Calculated properties

crystal; space group; system; functional; remark; result; measured
Fe2CoNi; I-4m2; -; SCAN; doubtful: it includes the strain energy of another functional's geometry; formation enthalpy -0.1 eV/atom; -
Ce3TiO8; P4/mmm, no. 123; -; r2SCAN0; -; theoretical lowest direct band-gap energy E_dir 3.797 eV; -
Sn2CO6; C2, no. 5; -; GGA-PBEsol; -; formation enthalpy -1.3 eV/atom; -
GeSi2C3; P63mc, no. 186; on the lattice of TiSi2C3; GGA-PBEsol; -; hole eff. mass (directional harmonic avg.) 0.544 m0; -
Ba2AgAuBi2; P-6m2; -; PET-OMat-S (machine-learned potential); -; minimum optical phonon frequency ω_min at the Γ point (imaginary modes negative) 18.66 cm^-1; -
NbSe2 (niobium(IV) selenide); -; 2D slab, +3.6% biaxial strain in its plane; GGA-PBE; without LO-TO splitting; highest Γ-point phonon frequency 257 cm^-1; -
SiGe; Pmma; +2.4% biaxial strain in the (100) plane; PET-MAD-S 1.6 (machine-learned potential); -; "strain energy 12.05 meV atom⁻¹; mean biaxial stress (tension positive) 3.690 GPa"; -
Cs4MnAs2Cl12; R-3m, no. 166; +0.75% uniaxial strain along [1-100]; GGA-PBE; -; magnetization M 0.3 Bohr magnetons per atom; -
GaP (gallium monophosphide); -; -3% biaxial strain in the (001) plane, other dimensions held; PBEsol+D3(BJ); without LO-TO splitting; highest Γ-point phonon frequency 409 cm^-1; unstrained GaP (F-43m): highest zone-centre phonon = 366 cm⁻¹ (300 K, infrared reflectivity)
RuFe2Pd; P4/mmm, no. 123; +1.5% biaxial strain in the (100) plane; MACE-MPA-0 (machine-learned potential); not the ground state; "strain energy 1.312 meV atom⁻¹; mean biaxial stress (tension positive) 1.170 GPa"; -
W2Nb2Se3Te5; P3m1, no. 156; -; rev-vdW-DF2; -; formation enthalpy -0.4 eV/atom; -
ordered VS1.5Se0.5; P3m1, no. 156; -; r²SCAN; -; "DOS near EF (about ±0.2 eV) 0.173 states/eV per atom; spin polarization near the Fermi level -39.28 %; largest on-site spin moment 0.977 Bohr magnetons"; -